Calculated properties

LDA run on (100)-oriented tetragonal PdAu surface [P4/nmm], 8.6 Å film finished: D(E) averaged from about 0.2 eV below to about 0.2 eV above EF = 1.030 states/eV per atom
rev-vdW-DF2 run on orthorhombic tin(II) sulfate [Pnma] finished: calculated band gap = 3.8 eV
PBE run on (100)-oriented tetragonal SnGeO4 surface [P-421m], 9.2 Å film finished: calculated smallest direct gap = 1.683 eV
LDA run on PbF4 [I4/mmm] finished: cell volume per atom = 14 Å³/atom [experimental value: volume = 14.48 Å³/atom (diffraction)]
PBEsol run on rhombohedral HgZnS2 [R3m] finished: cell volume per atom = 22 Å³/atom
PBE run on tetragonal HfZrN2 [P4/mmm], Ti_Zr defect, 1 in 8 finished: unit-cell parameter a = 3.215 Å, cell parameter along the c axis = 4.548 Å, average of the 6 shortest interatomic distances from the doping site = 2.229 Å, relative variation of the volume per atom = -1.178 %
PBEsol run on rhombohedral GaAl4As3Sb2 [R3m] (remark: without LO-TO splitting) finished: highest-frequency Γ mode without LO–TO splitting = 362 1/cm
PBE run on orthorhombic GaAlN2 [Pmc21], V_Ga^{×} defect, 32-atom cell, from the pure elements finished: energy of formation = 7.1 eV
revPBE run on PNbS4 [I-4], (100) surface, 5.6 Å film (remark: doubtful: it includes the strain energy of another functional's geometry) finished: E_surf = 0.0 J/m2
PBEsol run on (010)-oriented monoclinic PtNiGeSi surface [P21/m], 3.5 Å film finished: D(E) averaged from about 0.2 eV below to about 0.2 eV above EF = 0.383 states/eV per atom
r2SCAN run on monoclinic yttrium orthoniobate [P21], V_O^{×} defect (site 1 of 4), 24-atom cell finished: calculated max. energy gap near EF = 3.016 eV, calculated energy gap between occupied and unoccupied states = 0.256 eV [experimental value: undoped YNbO4 (monoclinic fergusonite, C2/c): band gap = 4.55 eV (powder, UV-vis diffuse reflectance)]
LDA run on rhombohedral WTiC2 [R-3m] finished: D(E) averaged from about 0.4 eV below to about 0.4 eV above EF = 0.345 states/eV per atom
PBE run on CsCl, (110) film, about 14 Å thick finished: EA = 1.0 eV
PBE run on (11-20)-oriented trigonal Si2CGe surface [P3m1], 5.2 Å film finished: vacuum work function = 4.9 eV
PBE0 run on ZrSn2S5Se [P3m1] finished: calculated max. energy gap near EF = 2.145 eV, calculated energy gap between occupied and unoccupied states = 2.145 eV
rSCAN run on tetragonal Sr2TiMnO6 [P4/mmm] finished: maximum spin magnetic moment on a single atom = 2.708 Bohr magnetons
PBEsol run on ScBiSSeTe, V_Se^{×} defect (next to 2 Bi and 1 Sc) in a sheet, 20-atom cell (remark: doubtful) finished: EA = 4.9 eV
vdW-DF-cx run on (010)-oriented orthorhombic TiGeSi surface [Fdd2], 4.3 Å film finished: calculated band gap = 0.0 eV
r²SCAN+D3(BJ) run on (110)-oriented rutile iridium(IV) oxide surface, 12.6 Å film finished: E_surf = 2.0 J/m2
HSE06 run on monoclinic SnSiC2 [Cm] finished: calculated band gap = 3.2 eV
PBEsol run on NbS2I2, Te_I defect in a sheet, 25% Te (remark: doubtful) finished: vacuum work function = 5.1 eV
PBEsol run on (11-20)-oriented rhombohedral LiCoOSe surface [R3m], 4.7 Å film (remark: doubtful: the gap is so narrow that the bands may be crossed or inverted) finished: calculated smallest direct gap = 0.045 eV
optB88-vdW run on trigonal AgSb2AlSe5 [P3m1], 2D form, 1 layer (remark: doubtful) finished: vacuum work function = 4.2 eV
LDA run on GaAl3N4 [Pmc21], neutral N vacancy (site 1 of 4), 32-atom cell (remark: doubtful) finished: net μ_spin per cell = 0.225 Bohr magnetons, maximum spin magnetic moment on a single atom = 0.045 Bohr magnetons